{"compound": "Ga2Si2O7", "space_group": "C2/m", "system": "-1.2% uniaxial strain along [001]", "method": "DFT-r2SCAN", "lattice constant a [Å]": 6.268, "length of lattice vector b [Å]": 8.143, "unit cell dimension c [Å]": 4.613, "density ρ [g cm⁻³]": 4.481, "mean NN distance [Å]": 1.675, "shortest Si nearest-neighbour distance [Å]": 1.586}
{"compound": "NaHoO₂", "space_group": "R3̄m", "method": "DFT-PBEsol", "lattice constant a [Å]": 3.378, "unit cell dimension c [Å]": 16.48, "density ρ [g cm⁻³]": 6.730, "mean NN distance [Å]": 2.331}
{"compound": "PtVMoS₆", "space_group": "Cm", "system": "under 2 GPa", "method": "r2SCAN+rVV10", "lattice constant a [Å]": 12.08, "length of lattice vector b [Å]": 3.303, "unit cell dimension c [Å]": 7.931, "density ρ [g cm⁻³]": 5.758, "mean NN distance [Å]": 2.349, "shortest S nearest-neighbour distance [Å]": 2.307}
{"compound": "Na₃TeF", "space_group": "Pm3̄m", "method": "DFT-HSE06", "lattice constant a [Å]": 4.691, "density ρ [g cm⁻³]": 3.468, "mean NN distance [Å]": 2.540, "shortest Na nearest-neighbour distance [Å]": 2.345, "maximum first-shell bond length around sodium [Å]": 2.345, "experimental value": "a = 4.703 Å (powder, X-ray diffraction)"}
{"compound": "Al₂Se₅", "space_group": "C2/m", "system": "under 4.5 GPa", "method": "r2SCAN+D3(BJ)", "lattice constant a [Å]": 11.96, "length of lattice vector b [Å]": 3.702, "unit cell dimension c [Å]": 8.450, "density ρ [g cm⁻³]": 4.879, "mean NN distance [Å]": 2.387, "shortest Al nearest-neighbour distance [Å]": 2.315}
{"compound": "Ca2NF", "space_group": "Fd-3m", "method": "DFT-r2SCAN", "lattice constant a [Å]": 9.951, "density ρ [g cm⁻³]": 3.051, "mean NN distance [Å]": 2.441}
{"compound": "Cu3Ni3Sn2", "space_group": "Pm", "system": "-1.2% biaxial strain in the (010) plane", "method": "DFT-r2SCAN", "lattice constant a [Å]": 4.626, "length of lattice vector b [Å]": 4.326, "unit cell dimension c [Å]": 5.204, "density ρ [g cm⁻³]": 9.633, "mean NN distance [Å]": 2.574, "shortest Cu nearest-neighbour distance [Å]": 2.555}
{"compound": "BaCu₂O₃", "space_group": "Cmmm", "system": "biaxially strained by -1% in the (001) plane", "method": "DFT-r2SCAN", "lattice constant a [Å]": 3.941, "length of lattice vector b [Å]": 11.47, "unit cell dimension c [Å]": 3.923, "density ρ [g cm⁻³]": 5.850, "mean NN distance [Å]": 2.025, "shortest Ba nearest-neighbour distance [Å]": 2.780}
{"compound": "layered LiCrO₂", "method": "DFT-PBEsol", "remark": "not the ground state", "lattice constant a [Å]": 2.913, "unit cell dimension c [Å]": 14.18, "density ρ [g cm⁻³]": 4.348, "mean NN distance [Å]": 2.023, "shortest Li nearest-neighbour distance [Å]": 2.127, "maximum first-shell bond length around lithium [Å]": 2.127, "experimental value": "a = 2.895, c = 14.389 Å (alpha-NaFeO2 type layered, hexagonal setting, powder X-ray diffraction)"}
{"compound": "Sr₃CaO₄", "space_group": "Pm3̄m", "method": "DFT-PBEsol", "lattice constant a [Å]": 5.058, "density ρ [g cm⁻³]": 4.709, "mean NN distance [Å]": 2.529}
{"compound": "GeSe₂", "space_group": "Fdd2", "method": "DFT-r2SCAN", "lattice constant a [Å]": 12.43, "length of lattice vector b [Å]": 23.88, "unit cell dimension c [Å]": 7.391, "density ρ [g cm⁻³]": 4.190, "mean NN distance [Å]": 2.368, "shortest Ge nearest-neighbour distance [Å]": 2.363, "experimental value": "GeSe2 (amorphous): density 4.16 g/cm³ (293 K)"}
{"compound": "Co2Ni2In2BiSb", "space_group": "Pm", "method": "DFT-r2SCAN", "lattice constant a [Å]": 5.170, "length of lattice vector b [Å]": 3.921, "unit cell dimension c [Å]": 6.870, "density ρ [g cm⁻³]": 9.487, "mean NN distance [Å]": 2.567, "angle β between the conventional lattice vectors a and c [°]": 90.05}
{"compound": "K₂In₃", "space_group": "I4/mmm", "method": "DFT-r2SCAN", "lattice constant a [Å]": 6.852, "unit cell dimension c [Å]": 15.27, "density ρ [g cm⁻³]": 3.917, "mean NN distance [Å]": 3.147}
{"compound": "EuSrTi₂O₆", "space_group": "I4̄2m", "system": "biaxially strained by -1.5% in the (001) plane", "method": "DFT-PBEsol", "lattice constant a [Å]": 5.375, "unit cell dimension c [Å]": 7.931, "density ρ [g cm⁻³]": 6.253, "mean NN distance [Å]": 2.059, "shortest Eu nearest-neighbour distance [Å]": 2.479, "maximum first-shell bond length around europium [Å]": 3.032}
{"compound": "Pb3SnSe4", "space_group": "Cmmm", "method": "DFT-r2SCAN", "lattice constant a [Å]": 8.689, "length of lattice vector b [Å]": 12.28, "unit cell dimension c [Å]": 4.342, "density ρ [g cm⁻³]": 7.568, "mean NN distance [Å]": 3.055}
{"compound": "MgVO₃", "space_group": "Cmcm", "method": "DFT-r2SCAN", "lattice constant a [Å]": 5.247, "length of lattice vector b [Å]": 10.11, "unit cell dimension c [Å]": 5.225, "density ρ [g cm⁻³]": 2.953, "mean NN distance [Å]": 1.827}
{"compound": "beta-quartz-type AlPO₄", "method": "DFT-HSE06", "lattice constant a [Å]": 5.118, "unit cell dimension c [Å]": 11.26, "density ρ [g cm⁻³]": 2.378, "mean NN distance [Å]": 1.553, "experimental value": "a = 5.029, c = 11.05 Å (high-quartz, high-temperature form); AlPO4 (hexagonal, P3121): density 2.59 g/cm³ (298 K)"}
{"compound": "RbKC2O2", "space_group": "Cmcm", "system": "-1.5% uniaxial strain along [010]", "method": "DFT-HSE06", "lattice constant a [Å]": 5.776, "length of lattice vector b [Å]": 12.77, "unit cell dimension c [Å]": 5.769, "density ρ [g cm⁻³]": 2.818, "mean NN distance [Å]": 1.731, "shortest O nearest-neighbour distance [Å]": 1.295}
{"compound": "C10H6Br2AgI4N2", "space_group": "P-1", "system": "at 2 GPa", "method": "r2SCAN+D3(BJ)", "lattice constant a [Å]": 6.531, "length of lattice vector b [Å]": 8.458, "unit cell dimension c [Å]": 8.223, "density ρ [g cm⁻³]": 3.817, "mean NN distance [Å]": 1.472, "shortest Br nearest-neighbour distance [Å]": 2.631}
{"compound": "WMoPd₄", "space_group": "P4/mmm", "method": "DFT-r2SCAN", "lattice constant a [Å]": 2.752, "unit cell dimension c [Å]": 11.93, "density ρ [g cm⁻³]": 12.97, "mean NN distance [Å]": 2.745}
{"compound": "MnCoGe", "space_group": "P6₃/mmc", "method": "DFT-PBEsol", "lattice constant a [Å]": 4.023, "unit cell dimension c [Å]": 5.022, "density ρ [g cm⁻³]": 8.801, "mean NN distance [Å]": 2.385, "experimental value": "a = 4.067, c = 5.284 Å (neutron diffraction)"}
{"compound": "ReWSe4", "space_group": "P-3m1", "system": "at 6 GPa", "method": "rev-vdW-DF2", "lattice constant a [Å]": 3.221, "unit cell dimension c [Å]": 24.72, "density ρ [g cm⁻³]": 10.25, "mean NN distance [Å]": 2.521, "shortest Se nearest-neighbour distance [Å]": 2.510, "maximum first-shell bond length around selenium [Å]": 2.536}
{"compound": "Tl₂WBr₆", "space_group": "Fm3̄m", "system": "biaxially strained by -2% in the (111) plane", "method": "DFT-r2SCAN", "lattice constant a [Å]": 10.25, "density ρ [g cm⁻³]": 6.612, "mean NN distance [Å]": 2.749, "shortest W nearest-neighbour distance [Å]": 2.511, "maximum first-shell bond length around tungsten [Å]": 2.511, "(111) out-of-plane strain [%]": 1.394}
{"compound": "Zn4Si3GeO12", "space_group": "P-1", "system": "at 2.5 GPa", "method": "DFT-HSE06", "lattice constant a [Å]": 4.843, "length of lattice vector b [Å]": 4.943, "unit cell dimension c [Å]": 7.045, "density ρ [g cm⁻³]": 6.011, "mean NN distance [Å]": 1.829, "shortest O nearest-neighbour distance [Å]": 1.756}